ordered W₀.₅Mo₀.₅Se₂ [P-6m2] (+3.6% biaxial strain in the (0001) plane) was studied in DFT-HSE06, where its calculated smallest direct gap equals 1.451 eV. Experiment gives unstrained W0.5Mo0.5Se2 (alloy, P63/mmc) a smallest direct gap of 1.56 eV (optical absorption at room temperature). sinoite (disilicon dinitride oxide) was studied in PBE+D3(BJ), where its calculated smallest direct gap equals 6.135 eV. 3R-moly disulfide was studied in HSE06@PBE, where its calculated smallest direct gap equals 2.277 eV. PbZn3Se2Te2 [Pm] (on the lattice of HgZn3Se2Te2) was studied in DFT (LDA), where its calculated smallest direct gap equals 0.857 eV.